NaAg₃HfS₄ (space group P4̄3m) by HSE06 -> calculated band gap 2.36 eV
zinc-blende InAs, Znᵢ defect by the study of a defect (r2SCAN+rVV10, against HSE06's band edges) -> energy of formation of the defect with the Fermi energy at the gap centre, in the growth limit that favours it 0.81 eV, interstitial E_f at EF = Eg/2 (elemental chemical potential) 0.81 eV
Cu2ZnGeTe2S2 (space group C2), neutral S vacancy, S-rich by r²SCAN -> ΔEf 2.32 eV
Y₈MnSc₇O₂₄ (space group P1̄) by r2SCAN0 -> E_f -3.81 eV per atom
RuAl₃ (space group P4₂/mnm), (110) surface by r2SCAN+rVV10 -> specific surface energy 1.99 J/m²
AuCd-type NbPt, (100) surface by r²SCAN -> electron work function 4.68 eV
Al2CS (space group P-4m2) by r2SCAN+rVV10 -> net magnetization 0.00 μB/atom
NbW (space group Cmmm) by r²SCAN -> volume per atom 16.7 A^3/atom
Ag₂HgGeSeS₃ (space group Cm), Cr_Ag defect by the study of a defect (r2SCAN, against HSE06's band edges) -> energy of formation of the defect with the Fermi energy at the gap centre, in the growth limit that favours it 1.09 eV
ZnBeTe₂ (space group P4̄m2) by the study of doping limits (r2SCAN+rVV10, against HSE06's band edges) -> E_CBM − E_pin for n-type doping 0.81 eV, p-type doping limit relative to the valence band maximum -0.80 eV, lower of the n-type and p-type doping limits -0.80 eV
NdCoGe₃ (space group I4mm) by r²SCAN -> bulk modulus K 106 GPa
MnGa₄O₈ (space group C2/m) by HSE06 -> calculated band gap 3.30 eV
Ce2Ni2Zn (space group Immm) by r2SCAN+rVV10 -> rigidity modulus 19 GPa, modulus of elasticity 52 GPa
K₃Ag₂ (space group C2/c) by r²SCAN -> volume per atom 38.0 A^3/atom
Ga₂SiI₈ (space group C2/m) by r2SCAN+rVV10 -> calculated density 4.40 g cm⁻³, energy relative to competing phases 91 meV atom⁻¹, E_coh 2.45 eV per atom
rock-salt MnN (space group Fm3̄m) by r2SCAN, at 300 K with vibrations -> phonon-corrected volume V at 300 K from the r2SCAN meta-GGA 9.30 A^3/atom
AlVMoO₇ (space group Pnma) by r2SCAN+U -> volume per atom 14.0 A^3/atom [measured: volume 13.99 Å³/atom (293 K, diffraction)]
La₂Pd₂In (space group P4/mbm) by r2SCAN+rVV10 -> volume per atom 24.4 A^3/atom
SrTiN₂ (space group P4/nmm) by HSE06 -> E_f -1.46 eV per atom
Zr₂CN (space group R3̄m) by r²SCAN -> calculated density 6.88 g cm⁻³, energy relative to competing phases 8 meV atom⁻¹, E_coh 7.47 eV per atom, density of states at the Fermi level 0.25 per eV per atom
ScMg₂Ni (space group I4/mmm) by r²SCAN -> E_f -0.19 eV per atom
TiNbB₃ (space group Cmcm) by r²SCAN -> bulk modulus K 267 GPa
Ta₂Nb₃C₄ (space group C2/m) by r²SCAN -> energy relative to competing phases 20 meV atom⁻¹, E_coh 7.98 eV per atom, density of states at the Fermi level 0.35 per eV per atom
Y₆CoBi₂ (space group P6̄2m), spin-paired calculation by r²SCAN -> calculated density 6.69 g cm⁻³, E_coh 4.29 eV per atom, density of states at the Fermi level 1.338 per eV per atom
14H-SiC (space group P3m1), (112̄0) surface by r²SCAN -> specific surface energy 3.10 J/m² [measured: SiC (phase not stated): mean surface energy 2.8 J/m² (ceramic)]
Mg3CdTe4 (space group P-43m) by a fit to the RPA's screening (on r2SCAN's bands) -> screening wave vector 1.10 Å⁻¹
ordered Mg₀.₁₂₅Zn₀.₈₇₅O (space group Cm) by HSE06 -> calculated band gap 2.80 eV
BaSrAuSi3 (space group Fmmm), (110) surface by r²SCAN -> electron work function 2.98 eV
CaNb3O6 (space group Immm), (101) surface by r²SCAN -> r2SCAN molecular adsorption energy of H₂ -0.08 eV
YZn8In7Al8O32 (space group C2/m) by r2SCANh -> net magnetization 0.00 μB/atom
ZnMoO₄ (space group C2/m) by r2SCAN+U -> net magnetization 0.00 μB/atom
ThPd (space group Pnma) by r²SCAN -> net magnetization 0.00 μB/atom